Calculated properties

hexagonal zinc telluride [P6$_{4}$22], (10-10)-oriented surface, t$_{film}$ = 13.5 Å | DFT-PBE | ionization potential (IP) 4.91 eV; vs measured: ZnTe (cubic): ionisation energy = 5.76 eV (298 K, photoelectric threshold)
wurtzite aluminum arsenide [P6$_{3}$mc], (10-10)-oriented surface, t$_{film}$ = 6.9 Å | WC | ionization potential (IP) 5.42 eV; vs measured: AlAs (F-43m): ionisation energy = 6 eV
CdSn5O6 [Pmm2], sheet, 2 layers | rVV10 (remark: doubtful) | ionization potential (IP) 4.05 eV
LaLuO3 [Pnma], (001) surface, 5.8 Å film | PBE+D3(BJ) | ionization potential (IP) 5.03 eV
tetragonal zinc thiogallate [I-42m], (101)-oriented surface, t$_{film}$ = 4.6 Å | PBE+D3(BJ) | ionization potential (IP) 6.10 eV
zinc-blende CdTe [F-43m], (110) surface, 11.5 Å film | PBE0@PBE | ionization potential (IP) 6.05 eV; vs measured: ionisation energy = 5.8 eV ((110) face)
t-hafnium dioxide, (100)-oriented surface, t$_{film}$ = 8.9 Å | HSE06@PBE | ionization potential (IP) 6.24 eV
trigonal Ga$_{2}$AlPAs$_{2}$ [P3m1], (11-20)-oriented surface, t$_{film}$ = 7.9 Å | DFT (LDA) | ionization potential (IP) 5.29 eV